| compound | symmetry | case | method | remark | result | lab value |
|---|---|---|---|---|---|---|
| AlIn$_{2}$PAs$_{2}$ | No. 156 | (11$\bar{2}$0) face, 6.3 Å thick film | DFT-PBE | - | mean distance to the nearest neighbour 2.516 Å; distance between the film's outermost nuclei 4.902 Å; shortest distance between two atoms 2.450 Å | - |
| Bi4S3Te3 | Cm | (010) surface, 4.2 Å film | DFT (r2SCAN) | - | electron affinity 3.36 eV | - |
| Al$_{2}$NiPt | No. 139 | (100) face, 6.2 Å thick film | DFT-PBEsol | - | surface energy 1.54 J/m² | - |
| PtRb$_{3}$O$_{2}$ | No. 136 | (100) face, 9.7 Å thick film | DFT-PBE | - | mean distance to the nearest neighbour 2.317 Å; distance between the film's outermost nuclei 8.065 Å; shortest distance between two atoms 1.900 Å | - |
| Al$_{3}$Ga$_{2}$InAs$_{6}$ | No. 8 | (010) face, 6.1 Å thick film | WC | - | electron affinity 4.91 eV | - |
| Li3As | Fm-3m | (110) surface, 10.8 Å film | DFT (LDA) | doubtful: it includes the strain energy of another functional's geometry | surface energy 0.79 J/m² | - |
| ordered PbS$_{0.6}$Se$_{0.4}$ | No. 44 | (100) face, 8.6 Å thick film | DFT-PBE | - | ionization energy 4.66 eV | - |
| ScZnInO4 | R3m | Al substituting for Zn, 1 in 4 | DFT (r2SCAN) | doubtful | substitution energy -2.51 eV | - |
| ScSbSe$_{2}$Te | No. 160 | two-dimensional structure, 1L | HSEsol | - | calculated band gap 1.63 eV | - |
| NbTi$_{3}$CN$_{3}$ | No. 8 | (010) face, 6.0 Å thick film | DFT-PBEsol | - | mean distance to the nearest neighbour 2.011 Å; distance between the film's outermost nuclei 4.667 Å; shortest distance between two atoms 1.949 Å | - |
| WTi | No. 11 | (001) face, 20.5 Å thick film | DFT-PBE | doubtful: it includes the strain energy of another functional's geometry | surface energy 2.51 J/m² | - |
| BiIn | No. 129 | (001) face, 14.7 Å thick film | DFT (LDA) | doubtful | density of states within about 0.2 eV of the Fermi level 0.349 states/eV per atom | - |
| ordered Zr$_{0.25}$Ti$_{0.75}$Si | No. 6 | neutral Ti vacancy (V$_\text{Ti}$) (site 3 of 3), cell size N$_{atoms}$ = 32 | DFT (r2SCAN) | - | density of states within about 0.4 eV of the Fermi level 0.441 states/eV per atom | - |
| L10 PdNi | P4/mmm | (110) surface, 11.3 Å film | r2SCAN+rVV10 | - | work function 4.97 eV | - |
| InLiO$_{2}$ | No. 166 | (11$\bar{2}$0) face, 6.4 Å thick film | DFT (LDA) | - | electron affinity 4.39 eV | - |
| Na9SbP2 | Immm | - | DFT-PBE | doubtful: it includes the strain energy of another functional's geometry | energy of mixing from Na3P and Na3Sb in the Fm-3m structure 7.934 meV/atom | - |
| alpha-GaLiO$_{2}$ | No. 166 | (11$\bar{2}$0) face, 5.8 Å thick film | DFT-PBEsol | - | surface energy 1.58 J/m² | - |
| Al$_{2}$Mo$_{3}$Ta$_{3}$C$_{4}$ | No. 156 | Nb incorporated on the Mo sublattice (Nb$_\text{Mo}$) (site 3 of 3), dopant: Nb, 16.7% | DFT-PBE | - | density of states within about 0.4 eV of the Fermi level 0.399 states/eV per atom | - |
| gallium vanadium carbide (GaVC2) | No. 160 | neutral vacancy on the C sublattice (v_{C}) (next to 3 Ga and 1 V), 28-atom host supercell, chemical potentials taken from the elemental phases | DFT-PBE | doubtful | formation energy 0.16 eV | - |
| CuTi | No. 187 | (11$\bar{2}$0) face, 4.1 Å thick film | BLYP | doubtful: it includes the strain energy of another functional's geometry | surface energy 1.27 J/m² | - |
| CuAl$_{2}$ | No. 164 | - | DFT-PBEsol | - | volume 14.3 Å³ per atom | CuAl2 (I4/mcm): volume 14.96 Å³/atom (diffraction) |
| VTaMgO$_{6}$ | No. 38 | - | DFT-PBEsol | - | calculated band gap 1.79 eV | - |
| MnSeO$_{4}$ | No. 63 | - | DFT-PBE | - | volume 13.8 Å³ per atom | MnSeO4 (Pnma): volume 13.39 Å³/atom (diffraction) |
| CaI$_{2}$ | No. 58 | (001) face, 4.5 Å thick film | DFT (r2SCAN) | - | electron affinity 2.35 eV | - |
| Sn$_{2}$CuCo | No. 164 | (10$\bar{1}$0) face, 3.4 Å thick film | DFT-PBEsol | - | surface energy 1.21 J/m² | - |
| TiNbC | P3m1 | - | DFT-PBE | - | lattice constant a 3.085 Å; lattice constant c 4.939 Å | - |
| CSi3 | P3m1 | (11-20) surface, 10.1 Å film | r2SCAN+rVV10 | doubtful: it includes the strain energy of another functional's geometry | surface energy 0.79 J/m² | - |
| scheelite-type BaMoO4 | I41/a | - | DFT-PBE | - | calculated band gap 4.01 eV | optical gap 4.5 eV (scheelite, powder, ball-milled 5 h at 500 rpm, crystallite size 24 nm, UV-Vis absorption) |
| InCdYO$_{4}$ | No. 160 | neutral In vacancy (V$_\text{In}$), cell size N$_{atoms}$ = 28 | DFT (LDA) | doubtful | net spin moment of the cell 3 μB | - |
| AlYO$_{3}$ | No. 167 | (11$\bar{2}$0) face, 10.5 Å thick film | HSE06@PBE | - | ionization energy 7.83 eV | - |
| NiRuSi$_{4}$ | No. 123 | (101) face, 15.9 Å thick film | DFT-PBEsol | doubtful: the cells may differ in a second way, such as a distortion that only some of them made, so their differences needn't come from the stated change | density of states within about 0.2 eV of the Fermi level 0.320 states/eV per atom | - |
| zinc-blende GaSb | F-43m | (110) surface, 17.3 Å film | DFT-PBEsol | - | electron affinity 4.10 eV | electron affinity 4.06 eV (single crystal, (110) face, photoelectric threshold minus gap) |